At the r2SCAN level, AlAs2In2Sb (#156) (at 2 gigapascals) (remark: without LO-TO splitting) shows a top optical phonon of 329 cm⁻¹.
At the MACE-MPA-0 (machine-learned potential) level, Fe2NiPt3 (#25) shows a shear modulus (Hill average) of 78.26 GPa and a Young's modulus (Hill average) of 209.3 GPa.
At the r2SCAN+D3(BJ) level, S2Se2SnZr (#8) (+2.4% biaxial strain in (100), no Poisson relaxation) shows a mean distance to the nearest neighbour of 2.619 Å, a shortest distance from Se to its first shell of neighbours of 2.690 Å and a longest distance from Se to its first shell of neighbours of 2.814 Å.
At the r2SCAN level, AlFeO4Zn (#74) shows a net moment of 0.00 μB per atom.
At the MACE-MPA-0 (machine-learned potential) level, C3Nb2SiTa2 (#160) shows a shear modulus (Hill average) of 95.20 GPa, a Young's modulus (Hill average) of 251.8 GPa, an elastic constant C11 of 412.4 GPa, an elastic constant C12 of 163.1 GPa, an elastic constant C13 of 172.8 GPa and an elastic constant C33 of 307.4 GPa.
According to HSE06@PBE, PbZnSeTe (R3m) has a calculated smallest direct gap of 1.379 eV.
As measured, unstrained NSc (rock salt, Fm-3m) has a band gap of 1.2 eV (ARPES). According to r2SCAN+SOC, NSc (#225) (with the lattice vectors of NbN) has a calculated band gap of 0.20 eV.
At the PBEsol level, ilmenite-type MnGeO3 (R-3) (+1% uniaxial strain along [0001]) shows a mean electron mass of 0.31 electron masses.
According to PBE, Al2GaSb3 (#156) has a lattice constant a of 4.395 Å, a lattice constant c of 10.76 Å, a density of 4.508 g/cm³ and a mean distance to the nearest neighbour of 2.690 Å.
According to GFN1-xTB (tight binding), W4S7Se (P3m1) (at 0.5 GPa) has a hole mass (harmonic mean over directions) of 0.732 m_e.
According to PBEsol, Be2Br6Zn (#21) has a calculated band gap of 3.63 eV.
At the LDA level, N2TaW (#156) shows a density of states within about 0.2 eV of the Fermi level of 0.722 states/eV per atom and a mean Fermi velocity of 2.913 10⁵ m/s.